GGA-PBE predicts that ordered Hf0.375Ti0.625N (space group P-4m2) has a theoretical energy band gap of 0.00 eV.

SCAN predicts that CaHfO2F2 (space group R3m) has a theoretical energy band gap of 5.95 eV.

GGA-PBEsol predicts that AgLiZnS2 (silver lithium zinc sulfide) (space group I-4m2) has a theoretical energy band gap of 0.49 eV.

HSE06 hybrid DFT predicts that Ba2SrTi3O9 (barium strontium titanium oxide) (space group P-3m1) has a theoretical energy band gap of 3.25 eV.

HSE06@PBE predicts that GeSi2N4 (space group Pm) has a theoretical energy band gap of 5.24 eV.

GGA-PBEsol predicts that a 2D sheet of As2Te3 (+1.6% in-plane biaxial strain) has a theoretical energy band gap of 0.51 eV.

vdW-DF-cx gives beta-SiC (-0.5% axial strain in the [001] direction) a theoretical energy band gap of 1.26 eV. Experiment gives unstrained SiC (cubic 3C zincblende, F-43m) a band gap of 2.4 eV.

HSE06@PBE gives Ba3HfSn2O9 (space group P4/mmm) (+0.5% uniaxial strain along [110]) a theoretical energy band gap of 3.24 eV.